How well do first-principles methods describe Li5SbO5 (C2/m)?

Volume: calculated: vdW-DF-cx 10.29 Å³/atom; r2SCAN+rVV10 9.58 Å³/atom; r2SCANh 9.57 Å³/atom; PBE0 9.63 Å³/atom; N12 9.54 Å³/atom; GGA-PBEsol 9.733 Å³/atom; PET-OMAD-S+D3(BJ) (machine-learned potential) 9.414 Å³/atom; DFT-LDA 9.614 Å³/atom; SevenNet-l3i5 (machine-learned potential) 10.11 Å³/atom; r2SCAN meta-GGA 9.66 Å³/atom; HSE06 hybrid DFT 9.63 Å³/atom; GGA-PBE 10.03 Å³/atom; MACE-MPA-0 (machine-learned potential) 10.13 Å³/atom; PET-OMat-S (machine-learned potential) 10.01 Å³/atom | measured: 9.64 Å³/atom (diffraction)